First-principles data

r2SCAN meta-GGA predicts that the (110) surface of MgO (Fm-3m) (10.5 Å film) has an IP of 4.85 eV. In the lab, MgO (Fm-3m) shows an ionisation energy of 6.7 eV (MIES).
r2SCAN meta-GGA predicts that a (101) slab of ThCr2Si2-type Rh2BaAs2 (7.7 Å slab) has a calculated energy band gap of 0.00 eV.
LDA (VWN) gives a (110) slab of orthorhombic NiPt2Co (Pmmm) (8.6 Å slab) a calculated energy band gap of 0.00 eV.
r2SCAN+D3(BJ) predicts that a two-dimensional (2D) nanosheet of beta-GaS (P6_3/mmc) (2-layer) has a cleavage energy of 0.28 J/m².
PET-OMat-S+D3(BJ) (machine-learned potential) predicts that Cl at the Se position (ClSe) (site 1 of 2) in trigonal Bi3Te2Se (P3m1) (1/6 substitution) has a substitution energy E_sub of -0.64 eV.
WC gives cubic WIn (Pm-3m) a density of electronic states g(E) within roughly 0.4 eV on either side of the Fermi level of 0.965 states/eV per atom, a direction-averaged Drude plasma frequency of 6.347 eV and a ⟨ρλ⟩ (orientational average) of 7.422 10⁻¹⁶ Ω m².
HSE06@PBE gives a (100) slab of monoclinic TaYO4 (P2_1) (10.2 Å slab) a calculated energy band gap of 4.85 eV. In the lab, bulk TaYO4 (P2/c) shows a band gap of 5.1 eV (powder, absorption edge and luminescence excitation).
rev-vdW-DF2 gives a two-dimensional (2D) nanosheet of rhombohedral SnBaPCl (R3m) (4-layer) (remark: doubtful) an electron work function of 3.64 eV.
MACE-MPA-0 (machine-learned potential) gives a neutral vacant Mn site (VMn) (next to 4 Mn and 4 Si) in inverse Heusler RuMn2Si (F-43m) (32-atom cell, μ_i = μ_i(pure element)) a ΔE_f of 1.01 eV.
DFT (PBEsol) predicts that a two-dimensional (2D) nanosheet of SnPbSeS (remark: doubtful: the cell and its end members may not have kept one structure) has a mixing energy relative to isostructural PbSnS2 and PbSnSe2 sheets of 11.52 meV/atom.
r2SCAN+rVV10 gives rhombohedral BiSnSbTe4 (R3m) a hole effective mass (harmonic mean over directions) of 0.069 mₑ.
HSE06+D3(BJ) gives a (10-10) slab of w-AlN (13.5 Å slab) a calculated energy band gap of 3.92 eV. As measured, bulk AlN (hexagonal, P63mc) has a band gap of 6.28 eV (0 K).
DFT (PBEsol) predicts that a (11-20) slab of rhombohedral ordered SnS0.5Se0.5 (R-3m) (6.2 Å slab) has an electron work function of 4.17 eV.
HSE06 hybrid DFT predicts that orthorhombic SnMg2S3 (Immm) has a calculated direct band gap of 1.566 eV.
DFT (PBE) gives CoNiGeSi (Pmm2) a formation energy of -0.26 eV/atom.
r2SCAN meta-GGA predicts that the (11-20) surface of In4NAs3 (R3m) (4.1 Å film) has an IP of 5.50 eV.
DFT (PBEsol) gives monoclinic ZnMg7Cd2Te10 (Pm) a crystal density of 4.369 g/cm³, a mean nearest-neighbour distance of 2.758 Å, a lattice parameter along the a axis of 7.862 Å, a b lattice parameter of 4.537 Å, a unit-cell parameter c of 18.69 Å and a β (conventional cell) of 98.08 degrees.
RPBE gives cubic In3K (Fm-3m) (remark: doubtful) a density of electronic states g(E) within roughly 0.4 eV on either side of the Fermi level of 0.418 states/eV per atom.
AM05 gives tetragonal TaFeBa2O6 (P4/mmm) (remark: doubtful: the average over energy may be far from the value at the Fermi level itself, and can even change the other way) a density of electronic states g(E) within roughly 0.4 eV on either side of the Fermi level of 0.186 states/eV per atom and a DOS spin polarization near E_F of -47.42 %.
HSE06 hybrid DFT gives Al at the Cd position (AlCd) in tetragonal Cr2CdS4 (I4_1/amd) (1/4 substitution) (remark: doubtful: the moment doesn't fit the electron count, so bands are partly filled on this k-mesh) a calculated maximum bandgap in the neighbourhood of the Fermi energy of 1.668 eV, a calculated energy of the lowest unoccupied state relative to the highest occupied state of 0.000 eV, a net μ_spin per cell of 24.5 Bohr magnetons and a maximum site-projected spin moment of 3.220 Bohr magnetons. Experimentally, undoped Cr2CdS4 (spinel, Fd-3m) has an optical gap of 1.57 eV (optical measurements).
DFT (PBE) predicts that h-Al2Ti has a density of electronic states g(E) within roughly 0.2 eV on either side of the Fermi level of 0.427 states/eV per atom.
DFT (PBEsol) predicts that rhombohedral ZrMgSb2 (R-3m) has an atomic volume of 25.0 A^3/atom.
r2SCAN meta-GGA predicts that a (010) slab of orthorhombic InBr (Cmcm) (18.1 Å slab) has an E_vac − E_CBM of 3.22 eV.
HSE06 hybrid DFT gives In at the Pt position (InPt) in a sheet of PtSe2 (14.3% In-doped) a calculated maximum bandgap in the neighbourhood of the Fermi energy of 1.641 eV, a calculated energy of the lowest unoccupied state relative to the highest occupied state of 0.429 eV, a net μ_spin per cell of 1 Bohr magnetons and a maximum site-projected spin moment of 0.064 Bohr magnetons.
DFT (PBE) gives neutral C at an interstitial site (C_i) in omega-phase Zr (36-atom cell, μ_i = μ_i(pure element)) a ΔE_f of -1.58 eV.
MACE-MPA-0+D3(BJ) (machine-learned potential) predicts that cubic PbZrBa2O6 (Fm-3m) has a formation energy of -2.71 eV/atom.
DFT (PBE) gives a (100) slab of monoclinic ReTaSi4 (C2/m) (15.8 Å slab) a mean nearest-neighbour distance of 2.548 Å, a slab thickness between the outermost nuclei of 14.82 Å and a shortest interatomic distance of 2.407 Å.
vdW-DF-C09 gives a (0001) slab of δ-Al3Ni2 (P-3m1) (9.8 Å slab) an electron work function of 3.97 eV.
DFT (PBE) gives a (11-20) slab of rhombohedral ordered InP0.4As0.6 (R3m) (6.5 Å slab) an E_vac − E_CBM of 4.40 eV.
MACE-MPA-0 (machine-learned potential) gives Zn substituting for Ga (next to 3 As and 1 Sb) in Ga2AsSb (P3m1) (1 in 18) a substitution energy E_sub of 0.09 eV.
SevenNet-0 (machine-learned potential) predicts that a neutral vacant Be site (VBe) in wurtzite BeO (P6_3mc) (supercell of 36 atoms, under beryllium-rich conditions) has a ΔE_f of 8.42 eV.
SevenNet-0 (machine-learned potential) predicts that the (100) surface of ZrO2 (Pca21) (7.9 Å film) has a surface energy γ of 1.00 J/m². Measurements on ZrO2 (monoclinic, P21/c) find a mean surface energy of 2.9 J/m² (surface enthalpy, hydrated surface, averaged over facets, calorimetry on nanoparticles).